NbNi2Cu (P4/mmm), on the lattice of NbIr2Cu by DFT-HSE06 → mean density of states in a window of roughly ±0.2 eV centred on E_F 0.479 states/eV per atom, spin polarisation of the electronic states near the Fermi level 63.64 %, largest atomic spin magnetic moment 0.843 Bohr magnetons
tetragonal cesium lithium zinc selenide (CsLiZnSe2) (I-4m2) by PET-OMat-S (machine-learned potential) (remark: without LO-TO splitting) → highest optical phonon frequency at Γ 345 cm-1
HfCuGe (P63/mmc) by r2SCAN+SOC → mean atomic volume 15.8 A^3/atom
triclinic W2Mo2SeS7 (P1) by GFN1-xTB (tight binding) (remark: doubtful: it relaxed to a cell whose proportions differ from the given one's by over 8%) → mean atomic volume 17.4 A^3/atom
trigonal ZrMo3S5Te3 (P3m1) by HSE06+D3(BJ) → E_f -0.85 eV/atom
Ir3Ru (P4/mmm) by PBEsol+DMFT → largest long-lived d-shell local moment in the paramagnetic state 0.118 Bohr magnetons, largest instantaneous d-shell moment m_inst 1.577 Bohr magnetons, quasiparticle mass enhancement 1.055
monoclinic Au2Al2Se3Te (C2), at a pressure of 6 GPa by DFT-PBEsol → calculated lowest direct bandgap 1.258 eV
tetragonal CaCu2GaAl intermetallic (I-4m2) by r2SCAN+SOC → E_f -0.30 eV/atom
tetragonal ordered ZnSe0.5Te0.5 (P-4m2), under uniaxial strain of +0.5% in the [001] direction by r2SCAN+D3(BJ) → calculated lowest direct bandgap 1.507 eV [experimental value: unstrained ZnSe0.5Te0.5 (alloy, F-43m): band gap = 2.3 eV]
tetragonal titanium copper antimonide (TiCu5Sb) (P4/mmm) by DFT-HSE06 → lowest q = 0 optical phonon frequency ν_opt (minus sign if imaginary) 61.15 cm-1
Rb2PdF3Cl (Amm2) by DFT-HSE06 → calculated lowest direct bandgap 3.799 eV
CsCl-type CoSi (Pm-3m), +1% uniaxial deformation along [001], cell otherwise fixed by PET-OMat-S (machine-learned potential) → lowest q = 0 optical phonon frequency ν_opt (minus sign if imaginary) 257.3 cm-1
MgCd2S2Te (P3m1), +1.5% biaxial strain in the (0001) plane by DFT-r2SCAN → total energy per atom referenced to zero strain 3.402 meV atom⁻¹, avg. in-plane stress (+ = tension) 1.296 GPa
orthorhombic ScMg2 intermetallic (Cmcm) by DFT-HSE06 → lowest q = 0 optical phonon frequency ν_opt (minus sign if imaginary) 121.3 cm-1
CaC2-type BaO2, -3% uniaxial deformation along [100], cell otherwise fixed by PET-MAD-S 1.6 (machine-learned potential) → total energy per atom referenced to zero strain 6.765 meV atom⁻¹, σ_uniaxial (tensile > 0) -4.481 GPa
orthorhombic Ba3La intermetallic (Pmm2), lattice parameters set to Ba3Sr values by DFT-HSE06 (remark: doubtful) → average Fermi velocity 1.885 10⁵ m/s
monoclinic rubidium thallium indium oxide (Rb2TlInO4) (P2/m), -2% equibiaxial strain in (010) by r2SCAN+D3(BJ)-ATM → calculated lowest direct bandgap 2.000 eV
tetragonal Ni4ZnAl3 intermetallic (P4/mmm) by PET-OMat-S (machine-learned potential) → E_f -0.56 eV/atom
orthorhombic Mg2CdHgS2Se2 (Pmm2) by DFT (LDA) → calculated energy band gap 1.07 eV
cubic rubidium potassium phosphide (RbK2P) (Fm-3m) by DFT-r2SCAN (remark: without LO-TO splitting) → highest optical phonon frequency at Γ 139 cm-1
zinc-blende CdTe (F-43m) by DFT-r2SCAN → mean atomic volume 35.3 A^3/atom [experimental value: volume = 34.01 Å³/atom (diffraction)]
Ga4NPSbAs (I-4) by DFT-HSE06 → mean atomic volume 19.8 A^3/atom
rhombohedral Sr2CuO2Br (R-3m) by DFT-PBEsol → E_f -2.15 eV/atom
trigonal TiMo3S2Se6 (P3m1) by r2SCAN+rVV10 (remark: doubtful: it includes the strain energy of another functional's geometry) → E_f -0.90 eV/atom
tetragonal SrMgZn intermetallic (P4/nmm) by AM05 → mean atomic volume 27.6 A^3/atom
tetragonal cesium potassium sodium telluride (CsKNa2Te2) (P4mm), +2.4% equibiaxial strain in (110) by PET-OMat-S (machine-learned potential) (remark: without LO-TO splitting) → highest optical phonon frequency at Γ 167 cm-1
trigonal beryllium cadmium telluride (BeCd2Te3) (P3m1), lattice parameters set to BeZn2Te3 values by DFT-PBEsol → calculated lowest direct bandgap 1.629 eV
monoclinic titanium sulfide (TiS3) (P2_1/m) by PET-OMat-S+D3(BJ) (machine-learned potential) → mean atomic volume 17.6 A^3/atom [experimental value: volume = 18.12 Å³/atom (293 K, diffraction)]
MgCd2Zn3Se6 (Cm) by DD-RSH-CAM → calculated energy band gap 2.36 eV
TeO2 (P212121) by DFT-HSE06 → calculated energy band gap 4.24 eV [experimental value: TeO2 (amorphous): optical gap = 3.44 eV]
tetragonal rubidium vanadium oxide (Rb3VO4) (I-42m) by LDA+U → static ε_r 6.6
hexagonal Ti4AuAsO2 (P-6m2) by OFR2 → mean density of states in a window of roughly ±0.2 eV centred on E_F 0.460 states/eV per atom